Task: estimate the TM result for the (110) Nb1 Sb1 Ti2 surface in P4/mmm (7.3 Å film) (remark: doubtful: it includes the strain energy of another functional's geometry).
Answer: surface energy 1.79 J/m²

Experimentally, undoped CuBS2 (I-42d) has a band gap of 3.61 eV (powder, UV-Vis diffuse reflectance).
Q: What does r²SCAN give for Te_Cu in chalcopyrite CuBS2 (1 in 8) (remark: doubtful)?
A: The computed widest gap near the Fermi level is 0.333 eV.

When WMoS4 (alloy, P63/mmc) is measured, the band gap is 1.4 eV (photoluminescence at ambient conditions).
Task: estimate the GW (G0W0@r2SCAN) result for WMoS4 in Cm.
Answer: computed band gap 1.34 eV

Q: What does MACE-MPA-0 (machine-learned potential) give for Mg1 Na6 Sn2 in C2/m?
A: The shear modulus (Hill average) is 7.79 GPa, the Young's modulus (Hill average) is 20.03 GPa, the Poisson's ratio (Hill average) is 0.286, the longitudinal speed of sound in a polycrystal is 3.233 km/s, the transverse speed of sound in a polycrystal is 1.771 km/s and the elastic Debye temperature is 189.9 K.

Q: What does HISS give for the (110) ordered In0.5Al0.5Se surface in P-1 (14.1 Å film) (remark: doubtful: it includes the strain energy of another functional's geometry)?
A: The surface energy is 0.34 J/m².

Q: What does HSE06 give for the (001) Mo1 Ni1 Si1 surface in Pnma (10.4 Å film) (remark: doubtful: it includes the strain energy of another functional's geometry)?
A: The surface energy is 2.80 J/m².

Q: What does r²SCAN give for ordered Hf1.5Zr0.5Co in Pmc2_1?
A: The bulk modulus is 135 GPa.

Task: estimate the LDA result for C_i⁰ in C4 Nb1 Ta4 V3 in P3m1 (48-atom cell).
Answer: computed gap between filled and empty levels 0.000 eV

Q: What does r²SCAN give for the (010) surface of AgHg2InS4 in Cm (6.2 Å film)?
A: The mean distance to the nearest neighbour is 2.395 Å, the distance between the film's outermost nuclei is 5.628 Å and the shortest distance between two atoms is 2.319 Å.

Task: estimate the optB88-vdW result for the (110) surface of CrMn2Ni in P4/mmm (4.1 Å film) (remark: doubtful).
Answer: net moment 1.06 μB per atom

Q: What does r²SCAN give for the (010) Hf2 In3 Zr1 surface in Cmmm (6.6 Å film)?
A: The mean distance to the nearest neighbour is 3.087 Å, the distance between the film's outermost nuclei is 4.659 Å and the shortest distance between two atoms is 3.060 Å.

Q: What does HSE06 give for a neutral Sb vacancy in a sheet of Sb2Te5 (35-atom cell)?
A: The computed widest gap near the Fermi level is 1.018 eV and the computed gap between filled and empty levels is 0.000 eV.

Task: estimate the GGA-PBEsol result for Co3 Ga2 Li1 in P4/mmm.
Answer: bulk modulus 149 GPa

Task: estimate the GGA-PBEsol result for Co1 Cu3 S4 Y8 in Cm.
Answer: volume 20.5 Å³ per atom

Q: What does sX-LDA give for the (010) surface of Sc2SbBi in Pbcm (3.6 Å film) (remark: doubtful: this k-mesh is coarse for a metal)?
A: The ionization potential is 5.26 eV.

Q: What does PET-OMAD-S (machine-learned potential) give for Cd2 Mg1 S2 Se4 Zn3 in Cm?
A: The bulk modulus is 58 GPa.

Q: What does PET-OMat-S (machine-learned potential) give for the (110) Cd4 Se5 Sn1 surface in I4/mmm (11.4 Å film)?
A: The surface energy is 0.17 J/m².

Q: What does r²SCAN give for Va_Mg⁰ (4-fold site) in In1 Mg5 Zn2 in Fmmm (32-atom cell, from the pure elements) (remark: doubtful)?
A: The defect formation energy is 1.05 eV.

Q: What does optB88-vdW give for Va_Mg⁰ (site 2 of 2) in Hf2 Mg3 N6 Ti1 in C2/m (36-atom cell, from the pure elements) (remark: doubtful: it includes the strain energy of another functional's geometry)?
A: The defect formation energy is 5.79 eV.

Q: What does rVV10 give for a 2D slab of Mo2 S3 Se3 Ti1 in Cm (2 layers) (remark: doubtful: the gap is so narrow that the bands may be crossed or inverted)?
A: The computed band gap is 0.12 eV.

Q: What does r²SCAN give for Si substituting for Ga in Sc10Ga3As3 in P-62m (1 in 6)?
A: The lattice constant a is 7.928 Å, the lattice constant c is 5.883 Å, the mean distance from the doped site to its 11 nearest neighbours is 2.982 Å and the change in volume per atom is -0.528 %.

Task: estimate the optPBE-vdW result for Bi_Zn in As3 Ge1 In1 Zn1 in Cm (1 in 6).
Answer: density of states within about 0.4 eV of the Fermi level 0.140 states/eV per atom

Task: estimate the HSE06 result for the (10-10) surface of BaTlSb in P63mc (4.2 Å film).
Answer: ionization potential 3.79 eV

Q: What does r²SCAN give for the (010) N2 Ta1 Y1 surface in Pnma (4.8 Å film)?
A: The surface energy is 2.13 J/m².